DFT-PBEsol run on orthorhombic tridymite (SiO2) in C2221, orthorhombic (remark: without LO-TO splitting) finished: highest-frequency Γ mode without LO–TO splitting = 1234 1/cm; vs observed: SiO2 (rutile (stishovite), P42/mnm): highest zone-centre phonon 967 cm⁻¹ (Raman scattering)
DFT-PBEsol run on trigonal MoZrCN in P3m1, trigonal, +3% uniaxial strain along [0001], other dimensions held finished: computed E_gap = 0.00 eV
DFT-PBE run on monoclinic MoWS4 in P21/m, monoclinic finished: computed E_gap = 0.00 eV; vs observed: MoWS4 (alloy, P63/mmc): band gap 1.4 eV (photoluminescence at ambient conditions)
RPBE run on orthorhombic Ta2O5 in Cmmm, orthorhombic, +4.5% biaxial strain in the (001) plane, other dimensions held (remark: doubtful) finished: CBM effective mass = 0.43 m₀
DFT-PBEsol run on monoclinic MnCdSeTe in Cm, monoclinic, -1% biaxial strain in the (001) plane finished: first-shell Te bond distance (max.) = 2.785 angstrom, perpendicular strain ε_⊥ along the (001) normal = 1.062 %
MACE-MPA-0 (machine-learned potential) run on tetragonal FeCdTe2 in P-4m2, tetragonal finished: average volume per atom = 32.4 A^3/atom
DFT-r2SCAN run on Mo3S4Se2, 2D sheet finished: EA = 4.06 eV
DFT-PBEsol run on monoclinic ZnCdMgO3 in Cm, monoclinic finished: E_form = -1.73 eV atom⁻¹
DFT-HSE06 run on rhombohedral SnMgCS in R3m, rhombohedral, on the lattice of MgSnCSe finished: computed E_gap = 0.00 eV
PBE+D3(BJ) run on 3R-WS2 in R3m, rhombohedral, -1.6% uniaxial strain along [11-20] finished: computed E_gap = 0.92 eV; vs observed: unstrained WS2 (3R, R3m): optical gap 2.07 eV
PET-OMat-S (machine-learned potential) run on TlBiS2 in R-3m, +1.5% biaxial strain in the (0001) plane, other dimensions held (remark: without LO-TO splitting) finished: highest-frequency Γ mode without LO–TO splitting = 228 1/cm
HSE06@PBE run on SiSn in P-6m2 finished: computed minimum direct band gap = 0.504 eV
PET-OMAD-S (machine-learned potential) run on tetragonal ZnMgO2 in P4mm, tetragonal, +0.75% uniaxial strain along [001] finished: average volume per atom = 9.6 A^3/atom
PET-OMAD-S (machine-learned potential) run on orthorhombic Zr3HfSi4 in Pmmn, orthorhombic (remark: without LO-TO splitting) finished: highest-frequency Γ mode without LO–TO splitting = 366 1/cm
MACE-MPA-0 (machine-learned potential) run on La2ZnVO6 in P4/mmm finished: softest optical mode frequency at q = 0 (negative if unstable) = -88.04 1/cm
DFT-PBE run on AgO in P21/c, +1.6% biaxial strain in the (001) plane finished: computed E_gap = 0.16 eV; vs observed: unstrained AgO (monoclinic, P21/c): band gap 0.7 eV
DFT-PBE run on Sr3In in Fm-3m finished: E_form = -0.14 eV atom⁻¹
CHGNet 0.3.0 (machine-learned potential) run on tetragonal Ru2LaP2 in I4/mmm, tetragonal, -2.4% biaxial strain in the (110) plane finished: average volume per atom = 17.5 A^3/atom
MS2 run on tetragonal IrSr2O4 in I4/mmm, tetragonal, on the lattice of Sr2HfO4 finished: net magnetic moment μ = 0.16 μB per atom; vs observed: unstrained IrSr2O4 (K2NiF4 type): saturation moment per atom 0.02 μB (in a saturating field, weak ferromagnetism of canted antiferromagnet, isothermal magnetisation)
MACE-MPA-0 (machine-learned potential) run on ZrSi2O6 in C2/c finished: G_VRH = 51.12 GPa, E_VRH = 128.6 GPa, ν_H = 0.258, polycrystalline longitudinal elastic wave velocity v_l = 6.821 km/s, aggregate shear-wave velocity V_S = 3.894 km/s, θ_D from the mean sound velocity = 543.5 K
revPBE+D3(BJ) run on 2H-AlP finished: computed E_gap = 1.98 eV; vs observed: AlP (F-43m): band gap 2.45 eV (300 K)
DFT-r2SCAN run on hcp Y, +1.5% uniaxial strain along [11-20] finished: average strain perpendicular to the loading direction = -0.376 %
MACE-MPA-0 (machine-learned potential) run on orthorhombic WO3 in Cmcm, orthorhombic, -1% uniaxial strain along [100] (remark: without LO-TO splitting) finished: highest-frequency Γ mode without LO–TO splitting = 865 1/cm
PBEsol+D3(BJ) run on Al3P2As in Imm2, +2.4% biaxial strain in the (001) plane, other dimensions held finished: computed E_gap = 1.33 eV
rSCAN run on TiRuTe in F-43m, +3% biaxial strain in the (111) plane finished: CBM effective mass = 0.68 m₀
DFT-r2SCAN run on rutile SnO2, -1.5% uniaxial strain along [100] finished: strain-induced change in total energy = 1.249 meV/atom, longitudinal stress in uniaxial tension (+) or compression (−) = -1.935 GPa
HSE06@PBE run on PbSnSSe, 2D sheet (remark: doubtful) finished: ionization potential (IP) = 4.85 eV
r2SCAN+D4 run on tetragonal TeI2 in P42/mnm, tetragonal finished: average volume per atom = 49.8 A^3/atom
DFT-PBEsol run on tetragonal ZrHf2SiO8 in I-4m2, tetragonal, -0.75% biaxial strain in the (001) plane finished: lattice parameter along the a axis = 6.673 angstrom, lattice parameter c = 6.415 angstrom, ρ = 7.026 g/cm³, nearest-neighbor distance averaged over all atoms = 1.838 angstrom, min. O–1NN distance = 1.655 angstrom, perpendicular strain ε_⊥ along the (001) normal = 0.509 %
HSEsol run on CsNa2CuTe2 in P4mm finished: computed E_gap = 1.34 eV
DFT-PBE run on Al2PBr in P-6m2 (remark: doubtful: it includes the strain energy of another functional's geometry) finished: E_form = -0.23 eV atom⁻¹
DFT-r2SCAN run on merenskyite (PdTe2), +3.6% biaxial strain in the (0001) plane finished: average DOS within approximately ±0.2 eV of the Fermi level = 0.470 states/eV per atom, average v_F = 6.381 10⁵ m/s, strain-induced change in total energy = 23.70 meV/atom, average in-plane stress (tensile positive) = 4.108 GPa